Ta3Hf3C4 in P3m1
functional: r²SCAN
computed band gap: 0.00 eV

CoPdNi2Si8 in Cm, -1.6% biaxial strain in the (001) plane
functional: r²SCAN
computed band gap: 0.00 eV

GeTi3Se8 in P-4m2, at 1 GPa
functional: r²SCAN
computed band gap: 0.00 eV

Si3GeP4SeO in P1
functional: PBE
computed band gap: 0.91 eV

CuAg3Cl2Br2 in R-3m, at 4 GPa
functional: PBE
computed band gap: 0.16 eV

perovskite sodium zinc fluoride
functional: PBE
computed band gap: 3.75 eV

beta-cristobalite silicon dioxide in I-42d, +1% biaxial strain in the (001) plane
functional: GW (G0W0@PBE)
computed band gap: 8.80 eV
experiment: unstrained SiO2 (quartz, P3121): band gap = 9.0 eV (approximate)

W2Mo2S3Se5 in P3m1
functional: LDA
computed band gap: 0.47 eV

ordered Cd0.5Zn0.5Se in Cm, -2.4% biaxial strain in the (001) plane, other dimensions held
functional: HSE06@PBE
computed band gap: 1.93 eV
experiment: unstrained Cd0.5Zn0.5Se (alloy, F-43m): band gap = 2.1 eV (experimental value quoted from Adachi's 2009 compilation)

ordered InP0.625As0.375 in Pm
functional: LDA
computed band gap: 0.16 eV

Al2GaSb3 in P3m1
functional: GW (G0W0@PBE)
computed band gap: 1.13 eV

NbZrN2 in P4/mmm, -0.5% biaxial strain in the (001) plane
functional: PBE
computed band gap: 0.00 eV

Hf2CoNi3Si4 in C222, -1% uniaxial strain along [100]
functional: PBEsol
computed band gap: 0.00 eV

HfTi3O8 in P-4m2
functional: AM05
computed band gap: 2.34 eV

Pt3NiGeSi3 in Pm, +2% uniaxial strain along [001]
functional: LDA
computed band gap: 0.00 eV

layered hexagonal AlN in P63/mmc, +1.5% biaxial strain in the (10-10) plane, other dimensions held
functional: HSE06@PBE
computed band gap: 4.24 eV
experiment: unstrained AlN (phase not stated): band gap = 6.2 eV (298 K, second group's measurement, ±0.1 eV, optical absorption)

Tl2MnGeTe4 in I-42m, -2.4% biaxial strain in the (001) plane
functional: PBEsol
computed band gap: 0.00 eV

AlPS2Te2 in C2
functional: GW (G0W0@PBE)
computed band gap: 1.41 eV

Co5W in P2/m, on the lattice of WMo5
functional: PBEsol
computed band gap: 0.00 eV

TiSnBa2O6 in P4/mmm, +1% uniaxial strain along [100]
functional: PBEsol0
computed band gap: 4.00 eV

titania(B) in C2/m, +3.6% uniaxial strain along [001]
functional: HSE06
computed band gap: 4.14 eV
experiment: TiO2 (TiO2 (B), C2/m): band gap = 3.0 eV (n-type)

beryllium sulphate (BeSO4) in I-4
functional: HSE06@PBE
computed band gap: 8.91 eV

MoTaS4 in P-6m2, +1% biaxial strain in the (0001) plane
functional: PW91
computed band gap: 0.00 eV

Ruddlesden-Popper strontium orthostannate in I4/mmm, +2% biaxial strain in the (100) plane, other dimensions held
functional: B3LYP
computed band gap: 4.52 eV
experiment: unstrained Sr2SnO4 (Cmce): optical gap = 4.6 eV (roughly, at an unstated temperature, by optical absorption)

NiZrHfP in P2_1/m
functional: PW91
computed band gap: 0.00 eV

MoSeTe in P6_3mc
functional: B3PW91
computed band gap: 1.42 eV

AlGa2ScN4 in P-42m
functional: SCAN
computed band gap: 2.95 eV

Mg4SSeTe2 in Pm, Pm order with 46% unlike pairs
functional: HSE06@PBE
computed band gap: 2.42 eV

SrCaZrTiO6 in P-42c
functional: HSE06
computed band gap: 4.44 eV

RuLaBa2O6 in P-1
functional: HSE06@PBE
computed band gap: 2.15 eV

Cu2ZnSnS4 in I-42m
functional: SCAN
computed band gap: 0.28 eV

NbTaO5 in P2/m
functional: HSE06@PBE
computed band gap: 4.62 eV